tetragonal AgPuMo₂O₈ (space group I4̄) / r2SCAN / mean atomic volume: 13.4 Å^3/atom
monoclinic Ba₂Ca₃Si₄ (space group C2/m) / r2SCAN / mean atomic volume: 29.6 Å^3/atom
AcPa9O20 (space group P-1) / r2SCAN / mean atomic volume: 14.0 Å^3/atom
tetragonal Cs₃PaF₈ (space group I4/mmm) / r2SCAN / mean atomic volume: 22.3 Å^3/atom
cubic La₄Mn₆O₁₉ (space group I23) / r2SCAN+U / mean atomic volume: 11.7 Å^3/atom
orthorhombic La₂(CN₂)NI (space group Cmmm) / r2SCAN / mean atomic volume: 19.8 Å^3/atom
Ag5AuF8 (space group I-4) / r2SCAN / mean atomic volume: 14.1 Å^3/atom
PdPt6Ag (space group Amm2) / r2SCAN / mean atomic volume: 15.5 Å^3/atom
Na3Ca2PaO6 (space group C2/m) / r2SCAN / mean atomic volume: 14.0 Å^3/atom
orthorhombic MgNiGeO₄ (space group Imma) / r2SCAN+U / mean atomic volume: 10.0 Å^3/atom
trigonal Cs₃SrNp₂O₉ (space group P3̄m1) / r2SCAN / mean atomic volume: 17.7 Å^3/atom
monoclinic K₂UNpS₆ (space group P2₁/c) / r2SCAN+rVV10 / mean atomic volume: 26.6 Å^3/atom
cubic Eu₃Ni₄Ga₄ (space group I4̄3m) / r2SCAN / mean atomic volume: 18.5 Å^3/atom; vs experimental value: volume = 19.21 Å³/atom (diffraction)
hexagonal CrCoP (space group P6̄2m) / r2SCAN / mean atomic volume: 11.5 Å^3/atom
monoclinic C₇H₇ClO₂S (space group P2₁/c) / r2SCAN+rVV10 / mean atomic volume: 10.6 Å^3/atom
Y2NiPdO6 (space group P21/c) / r2SCAN+U / mean atomic volume: 11.3 Å^3/atom
CsRbSn2Cl6 (space group C2/c) / r2SCAN+rVV10 / mean atomic volume: 37.8 Å^3/atom
monoclinic Co₂F₅ (space group Cc) / r2SCAN+U / mean atomic volume: 11.7 Å^3/atom
monoclinic Ca₂Sb₂O₂Se₃ (space group C2/m) / r2SCAN / mean atomic volume: 22.1 Å^3/atom
tetragonal Sr₂Au₃Sn₄Ge (space group P4̄m2) / r2SCAN / mean atomic volume: 25.4 Å^3/atom
monoclinic W₂Mo₅Cr (space group P2/m) / r2SCAN / mean atomic volume: 15.3 Å^3/atom
cubic Er₃Ni₆Ga₂ (space group Im3̄m) / r2SCAN / mean atomic volume: 15.3 Å^3/atom
Rh2Al5 (space group P63/mmc) / r2SCAN / mean atomic volume: 15.1 Å^3/atom
CoCr2SeS3 (space group Imm2) / r2SCAN / mean atomic volume: 18.1 Å^3/atom
tetragonal Ti₂FeCu (space group P4/mmm) / r2SCAN / mean atomic volume: 13.9 Å^3/atom
cubic Rb₂CuSbCl₆ (space group Fm3̄m) / r2SCAN+rVV10 / mean atomic volume: 26.7 Å^3/atom
tetragonal Y₅CoZn₄ (space group P4/mmm) / r2SCAN / mean atomic volume: 22.1 Å^3/atom
tetragonal NbPd₁₂Ga₃ (space group P4/mmm) / r2SCAN / mean atomic volume: 14.8 Å^3/atom
tetragonal Na₄GeS₄ (space group P4̄2₁c) / r2SCAN / mean atomic volume: 22.6 Å^3/atom
monoclinic Rb₂Zn₃F₈ (space group C2/m) / r2SCAN / mean atomic volume: 16.2 Å^3/atom
orthorhombic LaFeGa₄ (space group Pmma) / r2SCAN / mean atomic volume: 18.4 Å^3/atom
orthorhombic TlCeCdTe₃ (space group Cmcm) / r2SCAN+rVV10 / mean atomic volume: 34.3 Å^3/atom